Formula; Symmetry; Case; Method; Volume [Å3/atom]; experiment
C3H6NSb; C2/c; at 2 gigapascals; r2SCAN+D3(BJ); 10; C3H6NSb (C2/c) at ambient pressure: volume = 12.48 Å³/atom (173 K, diffraction)
FeNi5; P4/mmm; (001) plane strained biaxially by +2%; PET-OMat-S (machine-learned potential); 11; -